1. L12 Ir3Ti (Pm-3m, #221): GGA-PBEsol density of states within about 0.2 eV of the Fermi energy 0.666 states/eV per atom, avg. Fermi velocity vF 4.910 10⁵ m/s, polarization-averaged intraband plasma energy 6.119 eV, bulk resistivity × MFP, directional mean 7.538 10⁻¹⁶ Ω m²
2. InGa2Zn (P4/mmm): HSE (remark: doubtful: it relaxed to a cell whose proportions differ from the given one's by over 8%) c44 4.69 GPa
3. CdInGaSe2Te2 (C2): HSE electron effective mass m* 0.16 m_0
4. rhombohedral BrCuO2Sr2 (R-3m, #166): TASK calculated min. direct gap 3.432 eV
5. tetragonal calcium silicon nitride (CaSiN2) (I-42d, #122), at 15 GPa: PET-OMat-S+D3(BJ) (machine-learned potential) V/N 11 Å^3/atom [measured: CaSiN2 (Pbca) at ambient pressure: volume 12.11 Å³/atom (150 K, diffraction)]
6. hexagonal MoNiSn (P63/mmc, #194): r²SCAN (remark: doubtful: a missing or small moment may come from starting with too little spin, or none) density of states within about 0.2 eV of the Fermi energy 1.131 states/eV per atom, polarization-averaged intraband plasma energy 3.893 eV, Drude plasma frequency for light polarized in the basal plane 3.937 eV, bare c-axis plasma frequency ωp,c 3.801 eV, bulk resistivity × MFP, directional mean 10.07 10⁻¹⁶ Ω m², basal-plane ρλ 10.31 10⁻¹⁶ Ω m²
7. trigonal barium metatantalate (BaTa2O6) (P-31m, #162): r²SCAN calculated band gap 4.8 eV [measured: BaTa2O6 (orthorhombic): band gap 4.1 eV]
8. rhombohedral GaN2Ti (R3m, #160): r²SCAN calculated density 5.145 g/cm³, mean nearest-neighbour distance 1.957 angstrom, a 3.201 angstrom, length of lattice vector c 31.78 angstrom, average Ti-site bond length (4 nearest neighbors) 1.985 angstrom
9. hexagonal C2GaSnZr4 (P-6m2, #187): HSE calculated band gap 0.0 eV
10. CaInICl2 (Cmc21): GGA-PBEsol formation energy -1.6 eV per atom
11. tetragonal Ge2Hf2SSe (P4mm, #99): DFT-LDA V/N 17 Å^3/atom
12. Sc3In3Sn2GeAl3 (P-1): r²SCAN density of states within about 0.4 eV of the Fermi energy 0.403 states/eV per atom, highest phonon frequency at q = 0 for the cell used in the calculation 249.7 cm^-1, mixing energy relative to ScInSnAl and ScInGeAl in the Pmmm structure 5.084 meV per atom
13. tetragonal Ag2MgSe4Si (I-42m, #121), +1.5% uniaxial strain along [001]: N12-SX calculated min. direct gap 1.903 eV, strain energy 0.579 meV per atom, axial stress under uniaxial loading (tensile positive) 0.524 GPa
14. orthorhombic ordered In0.8Al0.2P (Imm2, #44): mBEEF (remark: doubtful: the cell isn't fully relaxed) formation energy -0.4 eV per atom
15. In3AlAs4 (R3m): HSE calculated min. direct gap 0.809 eV
16. orthorhombic AlGaYZn2 (F222, #22): BLYP V/N 19 Å^3/atom